Simulation summary

AsGaInSb (R3m, rhombohedral) by DFT (PBEsol) → mean atomic volume 28 Å³ per atom
Ge5C3 (Pmm2) by DFT (PBEsol) → mean atomic volume 14 Å³ per atom
WTi2VO8 (Pmmm) by DFT (PBE) → mean atomic volume 11 Å³ per atom
As2Ga3InSb2 (Cmm2, orthorhombic) by SevenNet-0 (machine-learned potential) → mean atomic volume 28 Å³ per atom
rock-salt TiN (Fm-3m) by PET-MAD-S 1.6 (machine-learned potential) → mean atomic volume 10 Å³ per atom; vs lab value: volume = 9.49 Å³/atom (diffraction)
WZ indium phosphide by r2SCAN meta-GGA → mean atomic volume 26 Å³ per atom; vs lab value: InP (F-43m): volume = 25.41 Å³/atom (diffraction)
Sc2AlB3N6 (P-6) by PET-OMAD-S+D3(BJ) (machine-learned potential) → mean atomic volume 12 Å³ per atom
EuCuP (P63/mmc) by DFT (PBE) → mean atomic volume 19 Å³ per atom